According to r²SCAN, Ti₉Ni₇Ge₈ (Pm, No. 6) (remark: the magnetic order is undecided) has a net spin moment of 0.00 μ_B/atom.

According to the study of adsorption in BEEF-vdW (on RPBE's structures), KTa₈C₄Se₈ (0001) (P3̄m1, No. 164) (slab: large) has a BEEF-vdW ensemble spread of the O* binding energy of 0.13 eV.

At the r²SCAN+rVV10 level, SnGe17As2 (R3m) shows a G-modulus of 44 GPa and a Young's modulus of 105 GPa.

According to r²SCAN, Ti₄Ge₃Sb₅ (001) (P4̄2m, No. 111) has a workfunction of 4.82 eV.

According to r²SCAN, Cu3Au-type MnPt₃ (111) has a workfunction of 5.13 eV.

According to r²SCAN+rVV10, the (100) surface of Si5B11C5P11 (Pmm2) (remark: may be polar) has a surface energy σ of 2.71 J/m².

At the r²SCAN+rVV10 level, KRu₄Ga₂As₂ (I4/mmm, No. 139) (remark: the magnetic order is undecided) shows a max. atomic moment of 0.31 Bohr magnetons, a spontaneous magnetization of 0.10 T, an absolute value of the spin polarization at E_F of 44 % and a magnetic energy difference ΔE = E_other − E_FM (lowest-energy other order) of 1 meV per magnetic atom.

According to r²SCAN+rVV10, K₂Au (112̄2) (P6₃/mmc, No. 194) has a surface energy σ of 0.08 J/m².

At the HSE06 level, AgZnInSe₃ (Cm, No. 8) shows a calculated E_gap of 0.95 eV.

According to r²SCAN, InAs₃O₉ (P2₁/c, No. 14) has a G-modulus of 13 GPa and a Young's modulus of 32 GPa.

According to r²SCAN+rVV10, Th₁₀Bi₇ (P3̄1m, No. 162) has an E_f of -0.66 eV per atom.

At the r²SCAN+rVV10 level, Tl₂Sn₂S₅ (010) (C2/c, No. 15) shows a surface energy σ of 0.35 J/m².

At the HSE06, with the vacuum from r²SCAN+rVV10 level, YAgS₄ (001) (P4/nbm, No. 125) (against: TiO2) shows an E_vac − E_VBM (HSE06) of 4.12 eV and a depth of the HSE06 conduction band minimum below the vacuum level of 2.53 eV.

At the r²SCAN+rVV10 level, the (001) surface of Tm2ZrS5 (Pnma) (against: TiO2) (remark: 4f levels left out) shows an ionisation potential from a semi-local functional of 6.34 eV and an electron affinity at the semilocal level of 4.76 eV.

According to r²SCAN, PbScIn₉Hf(BO₃)₁₂ (P3, No. 143) has a net spin moment of 0.00 μ_B/atom.

According to HSEsol, Zn29PtTe24S6 (C2) (no spin) has a V/N of 25.9 Å3/atom.

According to r²SCANh, zincblende zinc monosulfide has a V/N of 19.6 Å3/atom. Experiment gives ZnS (F-43m) a volume of 19.84 Å³/atom (diffraction).

At the r²SCAN level, PrTi₂Al₂₀ (Fd3̄m, No. 227) (remark: 4f moments left out) shows a net spin moment of 0.00 μ_B/atom.

According to GGA-PBEsol, MgZn₂Te₃O₁₂ (P4/m, No. 83) has an E_f of -1.26 eV per atom.

According to r²SCAN, BaPt₂Au₃ (101̄0) (P6/mmm, No. 191) has a surface energy σ of 1.04 J/m².

According to r²SCAN+rVV10, HgIn2SnS6 (I41/amd) has a volumetric mass density of 5.20 g cm⁻³, a decomposition energy ΔE_d (compound minus competing phases) of 24 meV atom⁻¹ and a cohesive energy of 3.38 eV per atom.

According to GGA-PBEsol, La9ThAl2N5 (P4/mmm) has a G-modulus of 47 GPa and a Young's modulus of 120 GPa.

At the r²SCAN level, an interstitial hydrogen atom (Hᵢ) in ReB₄ (rhenium tetraboride) (P6₃/mmc, No. 194) shows a H–host binding energy for a single guest atom of -1.68 eV, a volume change on inserting one H atom of 3.2 Å³ and a change in total magnetic moment of the cell on adding one H atom of 0.00 Bohr magnetons.

At the r²SCAN level, Co₂Si₅ (P3̄m1, No. 164) shows a volumetric mass density of 4.58 g cm⁻³, a decomposition energy ΔE_d (compound minus competing phases) of 32 meV atom⁻¹, a cohesive energy of 5.00 eV per atom and a DOS(E_F) of 0.26 per eV per atom.

At the r²SCAN+U level, Ni(HCO₃)₂ (Pbca, No. 61) (remark: the magnetic order is undecided) shows a max. atomic moment of 1.73 Bohr magnetons, a spontaneous magnetization of 0.22 T and a magnetic energy difference ΔE = E_other − E_FM (lowest-energy other order) of 1 meV per magnetic atom.

At the r²SCAN+rVV10 level, the (110) surface of Al4BiSb3 (Pmn21) shows a surface energy σ of 0.65 J/m².

At the r²SCAN+rVV10 level, In₂IrO₆ (P4₂/mnm, No. 136) shows a net spin moment of 0.00 μ_B/atom.

At the r²SCAN level, ThMo₂O₈ (thorium molybdate) (I4/m, No. 87) shows a V/N of 19.1 Å3/atom. In the lab, ThMo2O8 (Pbca) shows a volume of 16.53 Å³/atom (diffraction).

At the r²SCAN+rVV10 level, LaNi3 (Pmma) shows a calculated E_gap of 0.00 eV.

At the GGA-PBEsol level, Zr3TaN4 (P4/mmm) shows an E_f of -1.71 eV per atom.

At the r²SCAN, from the Fermi surface level, YCuAl (P6̄2m, No. 189) shows a mean intraband plasma frequency of 3.83 eV.

At the r²SCAN level, CsSc12Se15 (P-62m) shows a B_0 of 35 GPa.